Computed values

r²SCAN+rVV10 predicts that BiRhTe2 (P21/m) has a volume of 29.4 Å³/atom. r2SCAN predicts that URe4B4 (P42/nmc) has a volume of 12.0 Å³/atom. r²SCAN+D4 predicts that SiI3F5 (Cm) has a volume of 25.7 Å³/atom. r²SCAN+D4 predicts that SbSe2Br7 (P-1) has a volume of 34.1 Å³/atom. r²SCAN+U+rVV10 predicts that MnV2Cl6 (Pnn2) has a volume of 21.9 Å³/atom. r²SCAN+rVV10 predicts that Sb2Te2Se (P21/m) has a volume of 32.1 Å³/atom. As measured, Sb2Te2Se (R-3m) has a volume of 30.32 Å³/atom (302 K, diffraction). HSE06+D3 gives ZnSn2F6 (R3) a volume of 16.8 Å³/atom. r2SCAN predicts that ScMnSi (Pnma) has a volume of 16.5 Å³/atom.